Relaxed structures from a DFT study of interstitial Ru in InSe (R3m)

They can include metastable forms and reference structures, such as a clean host or a free molecule. Learned potentials proposed many of the starting structures, and made any amorphous part.

A periodic cell (In24RuSe24, charge +2), relaxed in r2SCAN+rVV10:
49
Lattice="-8.0384 2.3205 -8.4174 -2.0096 -8.1217 -8.4174 -10.048 1.1602 8.4174" pbc="T T T"
In -10.074 -5.842 -14.055
Se -10.051 -3.507 -12.825
Se -6.086 -5.861 -9.758
Se -10.049 -5.789 -9.747
Se -12.067 -2.301 -9.729
Se -8.016 -2.312 -9.636
In -4.107 -4.708 -8.53
In -16.074 -4.57 -8.47
In -12.029 -4.609 -8.454
In -8.051 -4.676 -8.442
In -10.081 -1.147 -8.442
In -8.072 2.292 -8.424
In -8.044 -4.685 -5.652
In -16.052 -4.586 -5.683
In -12.025 -4.614 -5.661
In -14.079 -1.17 -5.663
In -10.074 -1.153 -5.656
In -4.087 -4.707 -5.571
In -5.918 -1.196 -5.572
In -12.06 2.267 -5.648
Se -8.007 -2.318 -4.47
Se -10.055 -5.799 -4.354
Se -14.052 -5.737 -4.374
Se -16.086 -2.306 -4.355
Se -12.057 -2.317 -4.371
Se -14.076 1.139 -4.37
Se -5.991 1.154 -4.439
Se -6.064 -5.867 -4.346
Se -3.954 -2.382 -4.276
Se -10.048 1.134 -4.347
Se -8.066 -4.595 -1.355
Se -14.014 -1.221 -1.414
Se -12.076 -4.664 -1.257
Se -6.047 -1.164 -1.315
Se -2.017 -1.166 -1.308
Se -16.081 2.319 -1.255
Se -12.051 2.409 -1.338
Se -10.076 -1.116 -1.219
In -15.973 -0.031 -0.123
In -12.115 0.12 -0.123
In -10.053 -3.479 -0.025
In -6.055 -3.48 -0.039
In -8.014 0.031 -0.028
In -4.038 -0.043 -0.023
Ru -13.978 -1.237 1.36
In -10.042 -3.493 2.755
In -8.006 0.021 2.767
In -12.086 0.085 2.846
Se -10.059 -1.139 3.97

A periodic cell (In24RuSe24, charge +2), relaxed in DD-RSH-CAM:
49
Lattice="-8.0384 2.3205 -8.4174 -2.0096 -8.1217 -8.4174 -10.048 1.1602 8.4174" pbc="T T T"
In -10.005 -5.791 -14.078
Se -10.036 -3.464 -12.843
Se -6.051 -5.865 -9.778
Se -10.076 -5.814 -9.767
Se -8.087 -2.328 -9.776
Se -12.21 -2.21 -9.647
In -12.103 -4.667 -8.509
In -8.047 -4.662 -8.542
In -16.037 -4.65 -8.503
In -10.017 -1.158 -8.443
In -14.087 -1.124 -8.095
In -8.03 -4.682 -5.757
In -3.976 -4.68 -5.77
In -6.016 -1.112 -5.792
In -16.06 -4.615 -5.681
In -12.055 -4.622 -5.688
In -10.051 -1.17 -5.573
In -12.063 2.281 -5.596
In -14.062 -1.145 -5.331
Se -10.034 -5.792 -4.461
Se -14.06 -5.782 -4.396
Se -5.995 -5.636 -4.35
Se -7.853 -2.418 -4.394
Se -4.189 -2.428 -4.391
Se -5.988 1.141 -4.43
Se -10.012 1.176 -4.371
Se -16.131 -2.357 -4.31
Se -11.987 -2.374 -4.288
Se -14.076 1.255 -4.271
Ru -6.006 -3.462 -2.777
Se -16.06 2.373 -1.357
Se -12.003 -4.658 -1.349
Se -7.866 -4.538 -1.277
Se -6.033 -1.303 -1.279
Se -14.088 -1.188 -1.345
Se -1.987 -1.17 -1.263
Se -10.131 -1.129 -1.301
Se -12.066 2.25 -1.314
In -16.104 0.021 -0.162
In -14.066 -3.534 -0.143
In -10.04 -3.441 -0.08
In -8.102 -0.017 -0.085
In -12.013 -6.941 -0.038
In -12.158 -0.044 0.019
In -3.989 -0.009 -0.043
In -10.021 -3.491 2.739
In -8.023 -0.004 2.738
In -12.06 -0.001 2.859
Se -10.025 -1.175 4.017

A periodic cell (In24RuSe24, charge +1, net moment 1 μB), relaxed in DD-RSH-CAM:
49
Lattice="-8.0384 2.3205 -8.4174 -2.0096 -8.1217 -8.4174 -10.048 1.1602 8.4174" pbc="T T T"
In -10.067 -5.841 -14.064
Se -10.051 -3.505 -12.834
Se -6.075 -5.855 -9.733
Se -10.049 -5.786 -9.73
Se -12.061 -2.301 -9.72
Se -8.046 -2.319 -9.678
In -16.085 -4.603 -8.46
In -12.032 -4.609 -8.455
In -8.049 -4.654 -8.444
In -10.069 -1.148 -8.441
In -8.064 2.281 -8.437
In -16.075 -4.611 -5.665
In -12.019 -4.61 -5.654
In -14.085 -1.166 -5.661
In -8.044 -4.654 -5.648
In -4.072 -4.701 -5.563
In -5.983 -1.183 -5.591
In -10.061 -1.148 -5.646
In -12.064 2.269 -5.645
Se -6.063 -5.857 -4.366
Se -10.044 -5.796 -4.369
Se -14.048 -5.739 -4.389
Se -16.089 -2.311 -4.376
Se -12.063 -2.306 -4.384
Se -8.028 -2.318 -4.421
Se -14.074 1.14 -4.376
Se -10.05 1.148 -4.36
Se -6.01 1.153 -4.413
Se -3.973 -2.347 -4.328
Se -14.029 -1.192 -1.362
Se -12.071 -4.674 -1.267
Se -8.07 -4.62 -1.322
Se -6.04 -1.177 -1.309
Se -2.024 -1.169 -1.309
Se -10.039 -1.135 -1.262
Se -16.079 2.312 -1.268
Se -12.05 2.391 -1.316
In -14.125 -3.547 -0.124
In -16.039 -0.028 -0.103
In -12.05 0.083 -0.127
In -10.064 -3.473 -0.03
In -6.054 -3.492 -0.045
In -8.01 0.028 -0.035
In -4.037 -0.049 -0.029
Ru -13.983 -1.216 1.361
In -10.052 -3.476 2.761
In -8.005 0.024 2.763
In -12.037 0.072 2.847
Se -10.032 -1.138 3.996

A periodic cell (In24RuSe24), relaxed in DD-RSH-CAM:
49
Lattice="-8.0384 2.3205 -8.4174 -2.0096 -8.1217 -8.4174 -10.048 1.1602 8.4174" pbc="T T T"
In -10.053 -5.807 -14.068
Se -10.056 -3.49 -12.818
Se -10.031 -5.79 -9.706
Se -6.024 -5.826 -9.709
Se -12.065 -2.317 -9.702
Se -8.055 -2.319 -9.705
In -16.083 -4.66 -8.449
In -12.039 -4.634 -8.448
In -8.013 -4.637 -8.446
In -10.059 -1.164 -8.44
In -16.071 -4.665 -5.656
In -12.032 -4.63 -5.651
In -8.005 -4.633 -5.653
In -14.085 -1.171 -5.66
In -4.03 -4.613 -5.607
In -10.049 -1.159 -5.644
In -6.005 -1.171 -5.607
Se -14.038 -5.801 -4.409
Se -10.024 -5.793 -4.398
Se -6.017 -5.83 -4.391
Se -16.091 -2.332 -4.408
Se -12.062 -2.314 -4.394
Se -8.038 -2.318 -4.392
Se -14.07 1.148 -4.398
Se -10.043 1.154 -4.386
Se -6.031 1.163 -4.392
Se -4.012 -2.315 -4.292
Se -14.07 -1.16 -1.399
Se -12.071 -4.655 -1.293
Se -8.061 -4.652 -1.289
Se -10.041 -1.15 -1.29
Se -6.037 -1.168 -1.288
Se -2.014 -1.169 -1.282
Se -16.09 2.318 -1.289
Se -12.041 2.337 -1.287
In -14.073 -3.456 -0.081
In -16.063 -0.019 -0.081
In -12.085 -0.005 -0.088
In -10.074 -3.474 -0.037
In -6.054 -3.494 -0.039
In -8.036 0.012 -0.036
In -4.027 -0.018 -0.028
Ru -14.067 -1.161 1.363
In -10.07 -3.474 2.756
In -12.072 -0.018 2.802
In -8.028 0.013 2.761
In -4.017 -0.023 2.768
Se -10.029 -1.155 4.014
In -10.055 1.155 8.389

A periodic cell (In24RuSe24, charge -1, net moment 1 μB), relaxed in DD-RSH-CAM:
49
Lattice="-8.0384 2.3205 -8.4174 -2.0096 -8.1217 -8.4174 -10.048 1.1602 8.4174" pbc="T T T"
In -10.037 -5.794 -14.067
Se -10.055 -3.488 -12.803
Se -10.034 -5.791 -9.691
Se -6.024 -5.81 -9.727
Se -12.063 -2.339 -9.677
Se -8.048 -2.318 -9.72
In -16.08 -4.685 -8.453
In -8 -4.624 -8.451
In -12.069 -4.672 -8.442
In -10.039 -1.169 -8.449
In -16.073 -4.69 -5.659
In -7.989 -4.619 -5.657
In -14.079 -1.169 -5.655
In -10.027 -1.169 -5.657
In -12.054 -4.667 -5.649
In -4.021 -4.535 -5.583
In -5.93 -1.216 -5.586
Se -14.05 -5.806 -4.379
Se -10.015 -5.792 -4.409
Se -6.015 -5.809 -4.375
Se -16.098 -2.338 -4.437
Se -12.048 -2.328 -4.421
Se -8.029 -2.314 -4.387
Se -14.06 1.165 -4.422
Se -10.044 1.154 -4.41
Se -6.035 1.152 -4.391
Se -4.013 -2.323 -4.061
Se -14.073 -1.164 -1.624
Se -12.072 -4.654 -1.303
Se -8.066 -4.648 -1.258
Se -6.042 -1.157 -1.263
Se -2.004 -1.159 -1.266
Se -10.05 -1.146 -1.305
Se -16.089 2.31 -1.293
Se -12.052 2.321 -1.315
In -14.072 -3.378 -0.106
In -15.989 -0.066 -0.109
In -12.158 -0.045 -0.11
In -12.044 -6.955 -0.027
In -10.099 -3.456 -0.034
In -6.047 -3.491 -0.03
In -8.065 0.008 -0.029
In -4.018 0.016 -0.034
Ru -14.061 -1.163 1.365
In -10.09 -3.458 2.761
In -12.146 -0.056 2.838
In -8.052 0.007 2.765
In -4.009 0.021 2.761
Se -10.036 -1.152 4.037

A periodic cell (In24RuSe24, charge +4), relaxed in DD-RSH-CAM:
49
Lattice="-8.0384 2.3205 -8.4174 -2.0096 -8.1217 -8.4174 -10.048 1.1602 8.4174" pbc="T T T"
In -10.075 -5.845 -13.933
Se -10.023 -3.519 -12.7
Se -10.047 -5.79 -9.705
Se -6.014 -5.817 -9.687
Se -12.067 -2.343 -9.671
Se -8.051 -2.297 -9.708
In -16.081 -4.653 -8.496
In -12.086 -4.691 -8.474
In -8.027 -4.624 -8.462
In -14.074 -1.172 -8.415
In -19.973 -4.577 -8.327
In -10.064 -1.355 -8.32
In -16.204 -4.674 -5.655
In -18.119 -1.328 -5.668
In -11.947 -4.711 -5.64
In -3.912 -4.697 -5.617
In -7.951 -4.592 -5.65
In -14.069 -1.185 -5.615
In -6.056 -1.051 -5.621
In -10.033 -1.221 -5.502
In -12.083 2.331 -5.504
Se -14.055 -6.018 -4.409
Se -16.078 -2.373 -4.358
Se -12.087 -2.418 -4.353
Se -9.945 -5.78 -4.347
Se -5.959 -5.741 -4.34
Se -7.941 -2.321 -4.312
Se -3.808 -2.219 -4.318
Se -14.121 1.132 -4.329
Se -10.079 1.119 -4.314
Se -6.037 1.162 -4.247
Se -14.215 -1.239 -1.448
Se -9.98 -1.217 -1.397
Se -12.075 2.424 -1.441
Se -12.08 -4.664 -1.276
Se -8.029 -4.645 -1.281
Se -6.034 -1.188 -1.288
Se -16.107 2.313 -1.293
Se -2.054 -1.169 -0.953
In -12.117 -0.01 -0.602
In -10.049 -3.491 -0.078
In -8.051 0.002 -0.086
In -14.07 -3.466 -0.038
In -16.08 -0.004 -0.043
In -4.218 0.08 0.094
In -12.214 0.011 2.192
In -7.932 0.106 2.735
Se -10.212 -1.071 3.729
Ru -11.902 -0.031 5.055

A periodic cell (In24RuSe24, charge -2), relaxed in DD-RSH-CAM:
49
Lattice="-8.0384 2.3205 -8.4174 -2.0096 -8.1217 -8.4174 -10.048 1.1602 8.4174" pbc="T T T"
In -10 -5.776 -14.1
Se -10.044 -3.5 -12.77
Se -6.046 -5.785 -9.771
Se -8.06 -2.348 -9.791
Se -10.065 -5.811 -9.662
Se -12.053 -2.318 -9.68
In -8.007 -4.618 -8.476
In -16.081 -4.7 -8.446
In -12.108 -4.665 -8.446
In -4.023 -4.677 -8.426
In -9.989 -1.183 -8.446
In -6.08 -1.168 -8.427
In -16.071 -4.709 -5.651
In -12.089 -4.666 -5.653
In -4.021 -4.681 -5.658
In -7.982 -4.599 -5.681
In -14.066 -1.166 -5.653
In -9.997 -1.182 -5.655
In -6.038 -1.168 -5.664
Se -10.023 -5.797 -4.463
Se -16.097 -2.332 -4.458
Se -10.023 1.167 -4.453
Se -12.046 -2.321 -4.413
Se -14.045 1.16 -4.418
Se -6.029 1.152 -4.38
Se -14.059 -5.793 -4.344
Se -6.054 -5.787 -4.343
Se -8.033 -2.336 -4.345
Se -3.988 -2.328 -4.342
Se -12.05 -4.645 -1.335
Se -14.082 -1.159 -1.324
Se -10.066 -1.171 -1.338
Se -6.025 -1.152 -1.259
Se -16.053 2.314 -1.338
Se -12.071 2.331 -1.341
Se -8.069 -4.643 -1.209
Se -2.008 -1.157 -1.239
In -12.002 -6.953 -0.054
In -6.028 -3.478 -0.026
In -10.125 -3.446 -0.019
In -12.062 0.019 -0.007
In -8.096 -0.032 -0.034
In -4.01 0.071 -0.028
Ru -14.074 -1.183 1.408
In -12.028 0.007 2.75
In -10.116 -3.444 2.777
In -8.064 -0.026 2.76
In -4.002 0.063 2.764
Se -10.022 -1.161 4.077

A periodic cell (In24RuSe24, charge +3, net moment 1 μB), relaxed in DD-RSH-CAM with forces of up to 0.15 eV/Å left:
49
Lattice="-8.0384 2.3205 -8.4174 -2.0096 -8.1217 -8.4174 -10.048 1.1602 8.4174" pbc="T T T"
In -10.033 -5.815 -13.921
Se -10.064 -3.481 -12.706
Se -10.025 -5.799 -9.726
Se -6.038 -5.828 -9.71
Se -12.065 -2.322 -9.682
Se -8.06 -2.286 -9.719
In -16.066 -4.673 -8.451
In -12.046 -4.67 -8.478
In -8.027 -4.615 -8.476
In -19.934 -4.543 -8.299
In -10.063 -1.337 -8.317
In -11.947 -4.68 -5.66
In -3.991 -4.716 -5.655
In -7.983 -4.62 -5.659
In -16.161 -4.686 -5.619
In -18.143 -1.27 -5.646
In -14.083 -1.197 -5.616
In -6.077 -1.128 -5.645
In -10.048 -1.226 -5.517
In -12.118 2.329 -5.507
Se -14.007 -5.987 -4.507
Se -3.909 -2.284 -4.548
Se -9.973 -5.782 -4.351
Se -16.105 -2.361 -4.366
Se -10.077 1.133 -4.356
Se -6.003 -5.76 -4.339
Se -12.098 -2.404 -4.348
Se -7.986 -2.35 -4.325
Se -14.144 1.116 -4.335
Se -6.018 1.112 -4.277
Se -14.191 -1.239 -1.413
Se -9.97 -1.217 -1.405
Se -12.055 2.427 -1.413
Se -12.05 -4.657 -1.29
Se -6.017 -1.175 -1.285
Se -16.093 2.327 -1.28
Se -8.026 -4.66 -1.24
Se -2.012 -1.134 -0.825
In -12.09 -0.007 -0.534
In -14.071 -3.508 -0.054
In -10.048 -3.478 -0.051
In -8.042 0.003 -0.081
In -6.027 -3.481 -0.002
In -16.09 0.003 -0.046
In -4.203 0.087 0.112
In -12.137 -0.019 2.224
In -7.955 0.097 2.732
Se -10.148 -1.065 3.783
Ru -11.931 -0.019 5.133

A periodic cell (In24RuSe24, charge +3, net moment 3 μB), relaxed in DD-RSH-CAM:
49
Lattice="-8.0384 2.3205 -8.4174 -2.0096 -8.1217 -8.4174 -10.048 1.1602 8.4174" pbc="T T T"
In -10.024 -5.802 -13.891
Se -10.047 -3.459 -12.706
Se -10.037 -5.792 -9.726
Se -6.025 -5.831 -9.704
Se -12.05 -2.308 -9.691
Se -8.062 -2.31 -9.713
In -16.08 -4.656 -8.49
In -12.062 -4.657 -8.493
In -8.026 -4.637 -8.467
In -19.902 -4.536 -8.268
In -10.053 -1.385 -8.282
In -16.155 -4.678 -5.665
In -11.973 -4.648 -5.677
In -18.125 -1.277 -5.682
In -6.08 -1.102 -5.662
In -3.989 -4.728 -5.648
In -7.999 -4.625 -5.646
In -14.08 -1.182 -5.618
In -10.047 -1.235 -5.488
In -12.117 2.333 -5.491
Se -14.046 -5.926 -4.562
Se -3.917 -2.276 -4.554
Se -10.009 -5.801 -4.379
Se -16.101 -2.369 -4.397
Se -10.068 1.134 -4.353
Se -6.009 -5.755 -4.329
Se -12.107 -2.392 -4.335
Se -7.964 -2.347 -4.323
Se -14.146 1.125 -4.33
Se -6 1.123 -4.282
Ru -1.924 -1.177 -3.196
Se -14.187 -1.232 -1.399
Se -9.971 -1.22 -1.42
Se -12.062 2.412 -1.42
Se -12.067 -4.678 -1.3
Se -8.023 -4.646 -1.284
Se -6.003 -1.179 -1.288
Se -16.109 2.332 -1.309
Se -2.008 -1.158 -0.715
In -12.079 -0.013 -0.513
In -10.053 -3.491 -0.084
In -16.098 0.014 -0.062
In -8.041 -0.002 -0.103
In -14.064 -3.504 -0.05
In -6.029 -3.489 -0.011
In -4.22 0.097 0.134
In -12.088 -0.014 2.25
In -7.961 0.068 2.71
Se -10.116 -1.128 3.798
